First-principles data

tetragonal Rb₄SnPb₃Br₁₂ (I4/m)
functional: DFT-HSE06
volume per atom: 39 Å³ per atom

A15 Nb₃Pt, -1% biaxial strain in the (110) plane
functional: HSE12s
volume per atom: 17 Å³ per atom
experimental value: unstrained Nb3Pt (Pm-3n): volume 17.13 Å³/atom (diffraction)

ScPd6Si2 (P-62m)
functional: PET-MAD-S 1.6 (machine-learned potential)
volume per atom: 15 Å³ per atom

trigonal RhSn₄ (P3₁21), at 0.5 GPa
functional: PET-OMAD-S (machine-learned potential)
volume per atom: 23 Å³ per atom

monoclinic Cs₂CoSeSF (Cm), -1% uniaxial strain along [11-20]
functional: r2SCAN+rVV10
volume per atom: 23 Å³ per atom

orthorhombic Ag₂HgSiSe₄ (Pmn2₁)
functional: SevenNet-0 (machine-learned potential)
volume per atom: 27 Å³ per atom

orthorhombic CsInZnSe₂ (Cmme)
functional: r2SCAN+SOC
volume per atom: 34 Å³ per atom

FeSn (C2/m), no spin
functional: DFT-PBEsol
volume per atom: 16 Å³ per atom
experimental value: FeSn (P6/mmm): volume 18.15 Å³/atom (diffraction)

Y2Se3 (P-3m1)
functional: sX-LDA
volume per atom: 25 Å³ per atom

tetragonal YIrFeB₂ (I4̄m2)
functional: DFT-r2SCAN
volume per atom: 13 Å³ per atom

Zr3AlC (Pm-3m)
functional: PET-OMat-S (machine-learned potential)
volume per atom: 19 Å³ per atom

A15 Mo₃Pt, -1% biaxial strain in the (001) plane
functional: DFT-PBEsol
volume per atom: 15 Å³ per atom
experimental value: unstrained Mo3Pt (Pm-3n): volume 15.50 Å³/atom (diffraction)

orthorhombic MnCoC₂ (Amm2), at 6 GPa
functional: HISS
volume per atom: 8 Å³ per atom

orthorhombic-I ZrO₂ (Pbca), +1.6% biaxial strain in the (001) plane
functional: DFT-r2SCAN
volume per atom: 12 Å³ per atom
experimental value: unstrained ZrO2 (P21/c): volume 11.74 Å³/atom (diffraction)

C2Cl3N (Cmc21), at 3 GPa
functional: DFT (LDA)
volume per atom: 16 Å³ per atom

ScCu2Zn (Fm-3m)
functional: DFT (LDA)
volume per atom: 14 Å³ per atom

ZrNbCN (Pmma), +0.5% biaxial strain in the (001) plane
functional: DFT-PBEsol
volume per atom: 11 Å³ per atom

tetragonal Sn₁₃C (I4̄m2), at 4 GPa
functional: PET-MAD-S 1.6 (machine-learned potential)
volume per atom: 30 Å³ per atom

trigonal BaFeRhO₆ (P312), at 1.5 GPa
functional: CHGNet 0.3.0 (machine-learned potential)
volume per atom: 15 Å³ per atom

gray As (R3̄m)
functional: DFT (LDA)
volume per atom: 20 Å³ per atom
experimental value: volume 21.30 Å³/atom (4 K, diffraction)

Ta4VFe (C2/m)
functional: DFT-PBEsol
volume per atom: 16 Å³ per atom

Pb4CdS2Te3 (Cm), at 4 GPa
functional: PET-MAD-S 1.6 (machine-learned potential)
volume per atom: 28 Å³ per atom

Sc3Te2S2 (C2/m)
functional: MACE-MPA-0 (machine-learned potential)
volume per atom: 25 Å³ per atom

tetragonal Ni₂Al (I4/mmm)
functional: SevenNet-l3i5 (machine-learned potential)
volume per atom: 12 Å³ per atom